{"compound": "cubic Mn3GaN (manganese gallium nitride)", "space_group": "Pm-3m", "system": "+0.5% (001) biaxial strain", "method": "DFT (PBEsol)", "electronic DOS in a window of about ±0.2 eV centered on the Fermi energy [states/eV per atom]": 0.721, "spin polarization near the Fermi level [%]": -30.36, "largest local magnetic moment (spin contribution) [μ_B]": 0.989, "lab value": "unstrained Mn3GaN (cubic, Pm-3m): ordered moment = 2.34 μB (for Mn, 4.2 K)"}
{"compound": "monoclinic intermetallic Fe5Co3", "space_group": "C2/m", "system": "-2.4% (001) biaxial strain", "method": "DFT (PBEsol)", "cell length a [Å]": 4.740, "b-axis lattice constant [Å]": 7.720, "cell parameter along the c axis [Å]": 4.731, "crystal density [g cm⁻³]": 8.894, "mean nearest-neighbour distance [Å]": 2.367, "shortest Fe–neighbor distance in the first coordination shell [Å]": 2.370}
{"compound": "rhombohedral intermetallic AuAgZn6", "space_group": "R-3m", "method": "PET-OMAD-S (machine-learned potential)", "stiffness matrix element C11 [GPa]": 143.8, "stiffness matrix element C12 [GPa]": 93.11, "stiffness matrix element C13 [GPa]": 74.80, "stiffness matrix element C33 [GPa]": 162.8, "stiffness matrix element C44 [GPa]": 6.20}
{"compound": "tetragonal TBCCO-2201", "system": "+1.5% (100) biaxial strain", "method": "DFT (PBE)", "remark": "doubtful", "electronic DOS in a window of about ±0.4 eV centered on the Fermi energy [states/eV per atom]": 0.121}
{"compound": "cubic Cs2TiCl6 (cesium titanium(IV) chloride)", "space_group": "Fm-3m", "method": "GW (G0W0 from PBE)", "computed lowest direct bandgap [eV]": 4.987}
{"compound": "CrN", "space_group": "Fm-3m", "system": "on the lattice of NbN", "method": "PW91", "electronic DOS in a window of about ±0.2 eV centered on the Fermi energy [states/eV per atom]": 0.699, "mean magnitude of the group velocity on the Fermi surface [10⁵ m/s]": 2.252, "spin polarization near the Fermi level [%]": 78.24, "largest local magnetic moment (spin contribution) [μ_B]": 2.658, "lab value": "unstrained CrN (Fm-3m): ordered moment = 2.4 μB (for Cr, in the orthorhombic phase below the Néel point, by neutron diffraction)"}
{"compound": "orthorhombic AlKSTe", "space_group": "Pmm2", "method": "r2SCAN meta-GGA", "cell length a [Å]": 3.895, "b-axis lattice constant [Å]": 4.246, "cell parameter along the c axis [Å]": 7.777, "crystal density [g cm⁻³]": 2.914, "mean nearest-neighbour distance [Å]": 2.585, "shortest K–neighbor distance in the first coordination shell [Å]": 3.067}
{"compound": "rhombohedral NbLi3Te3S", "space_group": "R3m", "method": "DFT (PBE)", "hole effective mass m_h* harmonically averaged over directions [m₀]": 1.039}
{"compound": "rhombohedral GaInPAs", "space_group": "R3m", "system": "-1% (0001) biaxial strain", "method": "PET-OMat-S (machine-learned potential)", "remark": "without LO-TO splitting", "highest optical phonon frequency at Γ [1/cm]": 306}
{"compound": "MoSeTe", "space_group": "R3m", "method": "vdW-DF2", "m_e* [m₀]": 1.00}
{"compound": "trigonal TaSiC2", "space_group": "P3m1", "system": "+1% (0001) biaxial strain", "method": "DFT (PBE)", "electronic DOS in a window of about ±0.4 eV centered on the Fermi energy [states/eV per atom]": 0.332, "total energy per atom referenced to zero strain [meV/atom]": 2.961, "average in-plane stress (σ_xx + σ_yy)/2 (tensile > 0) [GPa]": 3.910}
{"compound": "rhombohedral TiSi4C5", "space_group": "R3m", "method": "PET-MAD-S 1.6+D3(BJ) (machine-learned potential)", "lowest optical phonon frequency at Γ (imaginary shown as negative) [1/cm]": 121.2}